{"compound": "Na5AgO4", "space_group": "#63", "method": "DFT (PBE)", "magnetization M [μB per atom]": 0.00}
{"compound": "Pa2U", "space_group": "#186", "method": "DFT (r2SCAN)", "ρ [g/cc]": 16.74, "energy above the convex hull of competing phases [meV per atom]": 120, "crystal binding energy relative to isolated atoms [eV atom⁻¹]": 5.95, "electronic density of states at the Fermi level N(EF) [per eV per atom]": 2.17}
{"compound": "(P2I4)(NH3)", "space_group": "#1", "method": "r2SCAN+D4", "magnetization M [μB per atom]": 0.00}
{"compound": "CoPdHg8", "space_group": "#221", "method": "DFT (r2SCAN)", "ρ [g/cc]": 12.28, "energy above the convex hull of competing phases [meV per atom]": 75, "crystal binding energy relative to isolated atoms [eV atom⁻¹]": 1.24, "electronic density of states at the Fermi level N(EF) [per eV per atom]": 0.41}
{"compound": "LiGeP", "space_group": "P63mc", "method": "r2SCAN+rVV10", "mean atomic volume [Å^3/atom]": 18.6}
{"compound": "sodium tetrahydroborate", "space_group": "#40", "method": "DFT (PBE)", "magnetization M [μB per atom]": 0.00}
{"compound": "FeS", "space_group": "P42/mmc", "method": "DFT (r2SCAN)", "mean atomic volume [Å^3/atom]": 18.1, "experimental value": "FeS (P-62c): volume = 15.10 Å³/atom (diffraction)"}
{"compound": "Re7CoN2", "space_group": "#12", "method": "DFT (r2SCAN)", "heat of formation [eV atom⁻¹]": -0.05}
{"compound": "Ta2CTe2", "space_group": "P-3m1", "method": "r2SCAN+rVV10", "ρ [g/cc]": 10.59, "energy above the convex hull of competing phases [meV per atom]": -6, "crystal binding energy relative to isolated atoms [eV atom⁻¹]": 6.44, "electronic density of states at the Fermi level N(EF) [per eV per atom]": 0.17}
{"compound": "Pb2CuF6", "space_group": "Cmce", "method": "a test of r2SCAN's magnetic order (no splitting calculated)", "average altermagnetic splitting ⟨ΔE⟩ from HSE06 [eV]": 0.000}
{"compound": "scandium oxybromide", "space_group": "#59", "method": "an optimally tuned hybrid with spin-orbit coupling", "calculated bandgap energy [eV]": 6.60}
{"compound": "WF3", "space_group": "Pm-3m", "system": "transition: Néel", "method": "r2SCAN linear response", "linear-response Curie–Weiss temperature ΘCW [K]": -635, "width of the magnon spectrum calculated by linear response [meV]": 130, "magnon velocity vm calculated by the linear-response method [km/s]": 47.1}
{"compound": "Ba2CrMn3P4", "space_group": "P42/mcm", "method": "r2SCAN+rVV10", "mean atomic volume [Å^3/atom]": 20.7}
{"compound": "cesium perchlorate", "space_group": "#160", "method": "hybrid DFT (HSE06)", "mean atomic volume [Å^3/atom]": 20.2, "experimental value": "CsClO4 (F-43m): volume = 21.01 Å³/atom (diffraction)"}
{"compound": "LiCo2F6", "space_group": "P42nm", "method": "r2SCAN+U", "maximum local moment m_max [Bohr magnetons]": 3.12, "saturation magnetization [T]": 0.00, "FM stabilisation energy against the most favourable competing order [meV per magnetic atom]": -36}
{"compound": "CuB4S2", "space_group": "#196", "method": "r2SCANh", "calculated smallest direct gap [eV]": 2.72, "ρ [g/cc]": 3.10, "energy above the convex hull of competing phases [meV per atom]": -13}
{"compound": "LuCl2", "space_group": "#136", "method": "DFT (r2SCAN)", "magnetization M [μB per atom]": 0.00}
{"compound": "V3O4", "space_group": "#109", "method": "r2SCAN+U", "ρ [g/cc]": 4.77, "energy above the convex hull of competing phases [meV per atom]": -9}
{"compound": "KRuO3", "space_group": "#148", "method": "r2SCAN+rVV10", "heat of formation [eV atom⁻¹]": -1.43}
{"compound": "SrCaPb", "space_group": "#62", "system": "start: r²SCAN", "method": "G₀W₀@r2SCAN", "lowest direct r2SCAN+G0W0 bandgap [eV]": 0.81, "Eg,dir − Eg (G0W0 on r2SCAN) [eV]": 0.00}
{"compound": "barium ferromolybdate", "space_group": "#139", "method": "DFT (r2SCAN)", "magnetization M [μB per atom]": 0.00, "experimental value": "Ba2FeMoO6 (Fm-3m): saturation moment per atom = 0.37 μB (polycrystal, 8 K, SQUID magnetometry)"}
{"compound": "YBiO2I2", "space_group": "P4mm", "method": "r2SCAN+rVV10", "mean atomic volume [Å^3/atom]": 24.0}
{"compound": "Co3Mn2O6(OH)4", "space_group": "#8", "method": "r2SCAN+rVV10", "magnetization M [μB per atom]": 0.00}
{"compound": "Rb3InTeI4", "space_group": "#160", "method": "DFT (r2SCAN)", "mean atomic volume [Å^3/atom]": 55.2}
{"compound": "CsMnFeN2", "space_group": "#119", "method": "DFT (r2SCAN)", "magnetization M [μB per atom]": 0.00}
{"compound": "Pb3BiO4F", "space_group": "#99", "method": "rev-vdW-DF2", "ρ [g/cc]": 8.44, "energy above the convex hull of competing phases [meV per atom]": 36}
{"compound": "KMn2H5", "space_group": "#189", "method": "DFT (r2SCAN)", "heat of formation [eV atom⁻¹]": -0.08}
{"compound": "LiMn2Ir4Ga", "space_group": "#166", "method": "r2SCAN with spin-orbit coupling, self-consistent", "self-consistent r2SCAN magnetocrystalline anisotropy constant K [MJ/m³]": 17.72, "magnetocrystalline anisotropy energy (MAE) per magnetic atom from self-consistent r²SCAN calculations [meV]": 5.882}
{"compound": "manganese hexafluorosilicate", "space_group": "#148", "method": "r2SCAN+U", "heat of formation [eV atom⁻¹]": -3.29}
{"compound": "lithium orthoplumbate", "space_group": "#5", "method": "hybrid DFT (HSE06)", "calculated smallest direct gap [eV]": 3.02}
{"compound": "Sr3BiI3", "space_group": "#167", "method": "DFT (r2SCAN)", "magnetization M [μB per atom]": 0.00}
{"compound": "GaTaO4", "space_group": "P21", "method": "HSEsol", "heat of formation [eV atom⁻¹]": -2.56}